DFT results

Within evGW0@PBEsol, an indium substitutional on gallium (site 2 of 2) in ordered Sc0.625Ga0.375N (P2/m) (1 of 6 replaced) is found to have a calculated largest eigenvalue gap in the neighborhood of the Fermi level of 2.371 eV and a calculated energy gap between occupied and unoccupied states of 2.371 eV.

Within DD-RSH-CAM, a palladium substitutional on silver in tetragonal AgGaS2 (25% Pd doping) is found to have a calculated largest eigenvalue gap in the neighborhood of the Fermi level of 2.560 eV, a calculated energy gap between occupied and unoccupied states of 2.560 eV, a net spin magnetic moment per cell of 1 μB and a maximum local spin moment of 0.743 μB. Measurements on undoped AgGaS2 (chalcopyrite, I-42d) find a band gap of 2.55 eV.

Ga2Si2O7 (P21/c) was studied in HSE03, where its calculated largest eigenvalue gap in the neighborhood of the Fermi level equals 5.538 eV and its calculated energy gap between occupied and unoccupied states equals 5.538 eV.

Within DD-r2SCANH, Ag substituting for Mg in MgC2 (P42/mnm) (1 in 16) (remark: doubtful) is found to have a calculated largest eigenvalue gap in the neighborhood of the Fermi level of 2.627 eV.

wurtzite-derived BeSiN2 was studied in r2SCAN+D3(BJ)-ATM, where its calculated largest eigenvalue gap in the neighborhood of the Fermi level equals 5.802 eV and its calculated energy gap between occupied and unoccupied states equals 5.802 eV.

K substituting for Sr in SrZnF4 (C2/c) (1 in 4) was studied in RS-DDH (remark: doubtful: the k-mesh, or the interpolation on it, may be too coarse), where its calculated largest eigenvalue gap in the neighborhood of the Fermi level equals 7.979 eV and its calculated energy gap between occupied and unoccupied states equals 0.000 eV.

Fe substituting for Zn in ZnO2 (Pa-3) (12.5% Fe) was studied in r2SCAN meta-GGA, where its calculated largest eigenvalue gap in the neighborhood of the Fermi level equals 1.024 eV and its calculated energy gap between occupied and unoccupied states equals 0.000 eV. Experiment gives ZnO2 (Pa-3) a band gap of 4.6 eV (nanostructure, optical absorption).

Within evGW0@r2SCAN, neutral antisite phosphorus on the indium sublattice (site 2 of 2) in In2Al2PAs3 (P3m1) (supercell of 32 atoms) is found to have a calculated largest eigenvalue gap in the neighborhood of the Fermi level of 0.328 eV and a calculated energy gap between occupied and unoccupied states of 0.328 eV.

A germanium substitutional on arsenic in Co2AsO4Cl (P21/m) (1 of 4 replaced) was studied in HISS (remark: doubtful), where its calculated largest eigenvalue gap in the neighborhood of the Fermi level equals 2.062 eV.

Neutral antisite aluminum on the arsenic sublattice (next to 1 Al, 1 Ga and 2 In) in In2GaAl3As6 (P31m) (supercell of 36 atoms) was studied in HSE12s, where its calculated largest eigenvalue gap in the neighborhood of the Fermi level equals 0.539 eV, its net spin magnetic moment per cell equals 2 μB and its maximum local spin moment equals 0.270 μB.

Within DFT (PBEsol), an iodine substitutional on selenium in pyrite-type MgSe2 (1 of 16 replaced) (remark: doubtful) is found to have a calculated largest eigenvalue gap in the neighborhood of the Fermi level of 0.427 eV.

Within GW (G0W0@r2SCAN), Y4Zn2Ge2AsN7 (Pm) (far configuration) is found to have a calculated largest eigenvalue gap in the neighborhood of the Fermi level of 2.131 eV and a calculated energy gap between occupied and unoccupied states of 2.131 eV.

Within r2SCAN+SOC, HgZn2S3 (R3) is found to have a calculated largest eigenvalue gap in the neighborhood of the Fermi level of 1.386 eV and a calculated energy gap between occupied and unoccupied states of 1.386 eV.

Within DFT (PBEsol), a neutral missing fluorine atom in cubic perovskite CsVF3 (supercell of 40 atoms) (remark: doubtful) is found to have a calculated largest eigenvalue gap in the neighborhood of the Fermi level of 0.611 eV.

Within r2SCAN meta-GGA, a silver substitutional on cadmium (next to 1 S and 3 Te) in Cd3STe2 (P3m1) (8.33% Ag doping) (remark: doubtful: the moment doesn't fit the electron count, so bands are partly filled on this k-mesh) is found to have a calculated largest eigenvalue gap in the neighborhood of the Fermi level of 0.418 eV and a calculated energy gap between occupied and unoccupied states of 0.000 eV.

stishovite (SiO2) was studied in WC, where its calculated largest eigenvalue gap in the neighborhood of the Fermi level equals 5.527 eV and its calculated energy gap between occupied and unoccupied states equals 5.527 eV. When SiO2 (P42/mnm) is measured, the optical gap is 8.75 eV (single crystal, 290 K, optical absorption threshold).

A neutral missing zinc atom (site 7 of 7) in MgZn7S5Se3 (Cm) (supercell of 32 atoms) was studied in r2SCAN+SOC, where its calculated largest eigenvalue gap in the neighborhood of the Fermi level equals 2.423 eV and its calculated energy gap between occupied and unoccupied states equals 0.000 eV.

Within HSE06 hybrid DFT, Sc substituting for Nb in Sr2AlNbO6 (Fm-3m) (1 in 4) is found to have a calculated largest eigenvalue gap in the neighborhood of the Fermi level of 4.084 eV and a calculated energy gap between occupied and unoccupied states of 0.000 eV.

CdZn3SnO6 (R3m) was studied in HSE06 hybrid DFT, where its calculated largest eigenvalue gap in the neighborhood of the Fermi level equals 1.340 eV and its calculated energy gap between occupied and unoccupied states equals 1.340 eV.

Neutral antisite tellurium on the selenium sublattice (site 1 of 2) in Zn6S3Se2Te (Cm) (supercell of 36 atoms) was studied in DFT-LDA, where its calculated largest eigenvalue gap in the neighborhood of the Fermi level equals 1.011 eV and its calculated energy gap between occupied and unoccupied states equals 1.011 eV.

An antimony substitutional on silicon in SrTiSi2O7 (Cmcm) (1 of 8 replaced) was studied in DD-RSH-CAM, where its calculated largest eigenvalue gap in the neighborhood of the Fermi level equals 3.887 eV, its calculated energy gap between occupied and unoccupied states equals 3.887 eV, its net spin magnetic moment per cell equals 1 μB and its maximum local spin moment equals 0.205 μB.

A sulfur substitutional on oxygen (next to 2 Ti) in orthorhombic BaTiO3 (1 of 24 replaced) was studied in HSE06 hybrid DFT, where its calculated largest eigenvalue gap in the neighborhood of the Fermi level equals 3.476 eV and its calculated energy gap between occupied and unoccupied states equals 3.476 eV. As measured, BaTiO3 (perovskite) has a band gap of 3.2 eV (approximate, undoped).

Within HSE06 hybrid DFT, an antimony substitutional on sulfur (site 1 of 6) in Na2In2SiS6 (Cc) (1 of 24 replaced) is found to have a calculated largest eigenvalue gap in the neighborhood of the Fermi level of 1.871 eV, a calculated energy gap between occupied and unoccupied states of 1.871 eV, a net spin magnetic moment per cell of 1 μB and a maximum local spin moment of 0.433 μB. Measurements on undoped Na2In2SiS6 (monoclinic, Cc) find a band gap of 3.27 eV.

Within DD-RSH-CAM, a neutral missing magnesium atom in CsRbMg2Sb2 (P4mm) (supercell of 24 atoms) is found to have a calculated largest eigenvalue gap in the neighborhood of the Fermi level of 0.706 eV and a maximum local spin moment of 0.321 μB.

Within mTASK, an yttrium substitutional on barium in NaBaCoH6 (F-43m) (1 of 4 replaced) is found to have a calculated largest eigenvalue gap in the neighborhood of the Fermi level of 2.764 eV and a calculated energy gap between occupied and unoccupied states of 0.000 eV.

A neutral missing calcium atom in CaAl2S2Se2 (Cccm) (supercell of 56 atoms) was studied in HSE06 hybrid DFT, where its calculated largest eigenvalue gap in the neighborhood of the Fermi level equals 3.914 eV and its maximum local spin moment equals 0.103 μB.

Within HSE06 hybrid DFT, SnGe3S2Se2 (Cm) is found to have a calculated largest eigenvalue gap in the neighborhood of the Fermi level of 1.415 eV and a calculated energy gap between occupied and unoccupied states of 1.415 eV.

Within vdW-DF-cx, a neutral V-on-W antisite in VNbW2O10 (P4mm) (28-atom cell) (remark: doubtful: the moment doesn't fit the electron count, so bands are partly filled on this k-mesh) is found to have a calculated largest eigenvalue gap in the neighborhood of the Fermi level of 1.746 eV and a calculated energy gap between occupied and unoccupied states of 0.000 eV.

Cs2MgH4 (I4/mmm) was studied in HSE06 hybrid DFT, where its calculated largest eigenvalue gap in the neighborhood of the Fermi level equals 4.022 eV and its calculated energy gap between occupied and unoccupied states equals 4.022 eV.

Within DFT (PBEsol), As substituting for O (site 1 of 5) in Ba2TiSnO6 (Pmm2) (1 in 24) is found to have a calculated largest eigenvalue gap in the neighborhood of the Fermi level of 0.211 eV and a calculated energy gap between occupied and unoccupied states of 0.211 eV.

An erbium substitutional on lutetium in fergusonite LuNbO4 (C2/c) (1 of 4 replaced) was studied in DFT (PBEsol), where its calculated largest eigenvalue gap in the neighborhood of the Fermi level equals 1.987 eV.

A vanadium substitutional on tantalum in thoreaulite (Ta2SnO6) (25% V doping) was studied in DFT (PBEsol), where its calculated largest eigenvalue gap in the neighborhood of the Fermi level equals 1.081 eV and its calculated energy gap between occupied and unoccupied states equals 1.081 eV.